Computed values

1. lead zirconium oxide (Pb3Zr2O7) (I4/mmm): DFT-PBEsol mean atomic volume 14.9 Å³/atom
2. Li2H2SeO5 (P21): MACE-MPA-0 (machine-learned potential) mean atomic volume 12.0 Å³/atom [measured: volume = 11.30 Å³/atom (293 K, diffraction)]
3. NbRu2Co (P4/mmm): DFT-PBE cell parameter a 3.815 Å, cell length c 3.811 Å, mass density 10.60 g cm⁻³, average nearest-neighbor distance 2.696 Å
4. WC-type CTa: WC computed band gap 0.00 eV
5. lead hafnium oxide (PbHfO3) (Pm-3m), lattice fixed to that of PbTiO3: PBE+U Voigt–Reuss–Hill shear modulus 117.2 GPa, aggregate Young's modulus Y (VRH) 309.8 GPa, c11 563.7 GPa, c12 151.5 GPa, c44 78.85 GPa
6. FP2RbW (P4/mmm): PET-MAD-S 1.6 (machine-learned potential) mean atomic volume 19.8 Å³/atom
7. hafnium tungsten oxide (HfWO5) (Pmn21): DFT (r2SCAN) mean atomic volume 14.2 Å³/atom
8. Au (Im-3m): DFT (LDA) (remark: doubtful) D(E) averaged from about 0.2 eV below to about 0.2 eV above EF 0.268 states/eV per atom